First-principles data

formula  space group  expt.  theory  average volume per atom [Å^3/atom]
GeS  R3m  GeS (Pnma): volume 20.54 Å³/atom (diffraction)  LDA  19
cubic BaTaO3  Pm-3m, #221  -  PBE  14